DFT results

Formula & Space group & Method & Remark & Result & measured \\
\hline
BaMn2P2 & I4/mmm & GGA-PBE & - & V/N 20.0 Å³ per atom & volume 21.29 Å³/atom (diffraction) \\
Pt$_3$Tm & #221 & revTPSS & 4f moments left out & net spin moment 0.00 μB per atom & - \\
Heusler Mn2VAl & Fm-3m & r2SCAN+rVV10 & - & V/N 13.7 Å³ per atom & - \\
grossite (monocalcium dialuminate) & - & RPBE & - & calculated VBM–CBM gap 4.01 eV & - \\
lithium metagermanate & #36 & PBE+D3 & - & cell length a 9.569 angstrom; b lattice parameter 5.445 angstrom; c lattice constant 4.872 angstrom & a = 9.634, b = 5.481, c = 4.843 Å (diffraction, on the paper's own axes) \\
L12 FePd3 & Pm-3m & r2SCAN+D4 & - & cell length a 3.851 angstrom & a = 3.854 Å (ordered AuCu3 type, 296 K, X-ray powder diffraction) \\
diopside (CaMgSi2O6) & C2/c & r2SCAN+rVV10 & - & calculated VBM–CBM gap 5.96 eV & - \\
KAl3(SO4)2(OH)6 & R-3m & optB86b-vdW & - & single-crystal elastic constant C33 76.1 GPa; single-crystal elastic constant C44 47.8 GPa; single-crystal elastic constant C66 69.9 GPa & - \\